Formula & Space group & Theory & Result & experimental value \\
\hline
monoclinic lithium aluminium oxide (LiAlO$_{2}$) & C2/m & r²SCAN & volume 7.8 Å³ per atom & LiAlO2 (P41212): volume 10.43 Å³/atom (345 K, diffraction) \\
KInF4 & Cmc21 & r²SCAN & K$_{0}$ 25 GPa & - \\
orthorhombic BaAu$_{2}$ intermetallic & Pnma & PBE & density 9.31 g/cc; formation energy ΔE$_{cp}$ relative to the most competing phases 147 meV per atom; cohesive energy per atom 3.27 eV per atom; N(E$_{F}$) 0.11 per eV per atom & - \\
monoclinic lithium tetrahydridoberyllate (Li$_{2}$BeH$_{4}$) & P2$_{1}$/c & G0W0 with the Bethe-Salpeter equation (from r²SCAN) & calculated E$_{g}$^opt (G0W0+BSE) 6.61 eV; lowest zero-momentum exciton energy E$_{X}$ (G0W0/BSE) 6.61 eV; calculated binding energy of the exciton associated with the optical gap 0.66 eV & - \\